Task: estimate the LDA result for CaSrTi2O6 (Amm2).
Answer: electron effective mass m* 0.55 m_0

Task: estimate the PBE0 result for Na3H6VO7 (R3).
Answer: theoretical energy gap 6.30 eV

Q: What does GGA-PBEsol give for monoclinic LuScSi₂S₇ (C2) (P = 8 GPa)?
A: The electron effective mass m* is 0.67 m_0.

Task: estimate the revTPSS result for cubic Ba₂ZrTiO₆ (Fm3̄m).
Answer: theoretical energy gap 2.38 eV
When Ba2ZrTiO6 (alloy, Pm-3m) is measured, the band gap is 3.3 eV (diffuse reflectance).